With r²SCAN+rVV10, we obtain for AgTe<sub>3</sub>(1 0 0) surface in Im-3m, No. 229 a work function of 4.60 eV. With r2SCAN, we obtain for BaSnSb<sub>2</sub> in P4/nmm, No. 129 a volume per atom of 35.8 Å3/atom. Calculations on LiScO<sub>2</sub> (lithium scandate) in I4<sub>1</sub>/amd, No. 141 with r2SCAN yield a volume per atom of 10.2 Å3/atom. Calculations on Cu<sub>16</sub>Mg<sub>8</sub>Sn<sub>7</sub>MoTe<sub>32</sub> in I-42m, No. 121 with r²SCAN+rVV10 yield a formation enthalpy of -0.33 eV/atom. Calculations on ReAlGe in I4mm with r2SCAN yield a volume per atom of 14.2 Å3/atom. With r2SCAN, we obtain for Ba<sub>4</sub>Si<sub>2</sub>O(0 1 0) surface in P2<sub>1</sub>/m, No. 11 a r2SCAN E<sub>ads</sub>(N<sub>2</sub>, molecular) of -1.02 eV. With r²SCAN+rVV10, we obtain for Ag<sub>2</sub>MgSiSe<sub>4</sub> in I-42m, No. 121 an incompressibility of 57 GPa. Calculations on Sr<sub>2</sub>ZnMoO<sub>6</sub> in P2<sub>1</sub>/c, No. 14 with r²SCAN+rVV10 yield a shear modulus G of 60 GPa and an elastic modulus (E) of 160 GPa. With r²SCAN+rVV10, we obtain for the (01-11) surface of Mg2Ga2SeS4 in P3m1 a surface energy γ of 0.66 J m-2. With rev-vdW-DF2, we obtain for LaAsOS<sub>2</sub> in P4/nmm, No. 129 a volume per atom of 20.1 Å3/atom. With r²SCAN+rVV10, we obtain for K<sub>3</sub>Ag<sub>4</sub>Te<sub>4</sub> in I-43m, No. 217 a shear modulus G of 9 GPa and an elastic modulus (E) of 25 GPa. Calculations on HfAl<sub>2</sub>(2 1 1) surface in Fd-3m, No. 227 with r2SCAN yield a surface energy γ of 1.79 J m-2. Calculations on BiNbO<sub>4</sub> (bismuth niobate) in Pbcn, No. 60 with r²SCAN+rVV10 yield a net magnetic moment μ of 0.00 μ_B/atom. Calculations on Sc<sub>3</sub>AlO(2 1 1) surface in Pm-3m, No. 221 with r2SCAN yield a surface energy γ of 1.56 J m-2. Calculations on ordered Sr<sub>0.2</sub>Ca<sub>0.8</sub>O(1 0 1) surface in C2/m, No. 12 with r2SCAN yield a surface energy γ of 0.73 J m-2. Experimentally, Cs3SnTe3 (C2/c) has a volume of 45.48 Å³/atom (223 K, diffraction). Calculations on Cs3SnTe3 in C2/c with r²SCAN+rVV10 yield a volume per atom of 45.7 Å3/atom. With r2SCAN, we obtain for BaPtIn<sub>2</sub>(0 1 0) surface in Cmcm, No. 63 a work function of 2.23 eV. Calculations on Ta5Mo11 in P4/mmm with r2SCAN yield an incompressibility of 255 GPa. Calculations on Ca<sub>5</sub>Ti<sub>2</sub>N<sub>6</sub> in C2/c, No. 15 with HSE06 yield a volume per atom of 16.0 Å3/atom. Calculations on SmScO<sub>3</sub> (samarium scandate) in Ibca, No. 73 with r2SCAN (remark: 4f moments left out) yield a net magnetic moment μ of 0.00 μ_B/atom. With r²SCAN+rVV10, we obtain for CaCdSi<sub>2</sub>P<sub>4</sub> in I-4, No. 82 a volume per atom of 21.5 Å3/atom. Calculations on Mg<sub>3</sub>WO<sub>6</sub> in R3, No. 146 with r2SCAN yield a D<sub>calc</sub> of 5.58 g/cc, an energy above the convex hull of competing phases of 20 meV atom⁻¹ and a cohesive energy per atom of 5.78 eV/atom. With r²SCAN+rVV10, we obtain for Nb2Te in P4/nmm an interlayer slip barrier per unit area of 6.34 meV/Å² and a sliding barrier ΔE<sub>slide</sub> (larger value if there are two inequivalent gaps) of 6.34 meV/Å². With r2SCAN, we obtain for Sc<sub>2</sub>NH in P3m1, No. 156 (remark: the magnetic order is undecided) a largest atomic magnetic moment of 0.13 Bohr magnetons, a spontaneous magnetization of 0.16 T and a magnitude of the spin polarisation P at the Fermi energy of 12 %. With the study of doping limits (r²SCAN, against HSE06's band edges), we obtain for Ruddlesden–Popper SrNd<sub>2</sub>Al<sub>2</sub>O<sub>7</sub> an n-type doping limit below the conduction band minimum of 0.24 eV and a lowest Fermi level attainable by p-type doping, referenced to the VBM of 1.25 eV. Calculations on Ca<sub>2</sub>GdO<sub>3</sub>(1 0 5) surface in Immm, No. 71 with r²SCAN+rVV10 yield a surface energy γ of 0.91 J m-2. Calculations on Cu<sub>8</sub>As(1 5 0) surface in Cmcm, No. 63 with r2SCAN yield a work function of 4.54 eV. With PBE0, we obtain for CuAl<sub>7</sub>W<sub>12</sub>O<sub>48</sub> in P1, No. 1 (remark: the magnetic order is undecided) a net magnetic moment μ of 0.03 μ_B/atom. Calculations on interstitial Ni in weberite-type La3TaO7 in Cmcm with the study of a defect (r²SCAN, against HSE06's band edges) yield a defect formation enthalpy at mid-gap E<sub>F</sub> under the growth conditions most favourable to the defect of 0.50 eV and a midgap interstitial formation energy E<sub>form</sub> relative to the elemental phase of 0.50 eV. Calculations on B20 CoSi in P213 with LDA yield a mean E<sub>vac</sub> for a set of vacancies of 1.62 eV. With PBEsol, we obtain for Ti3Ta2C4 in C2/m a volume per atom of 11.4 Å3/atom. Calculations on BaMg4Ge3 in P4/mmm with r2SCAN yield a D<sub>calc</sub> of 4.02 g/cc, an energy above the convex hull of competing phases of -6 meV atom⁻¹, a cohesive energy per atom of 3.05 eV/atom and an electronic DOS g(E<sub>F</sub>) of 0.07 per eV per atom.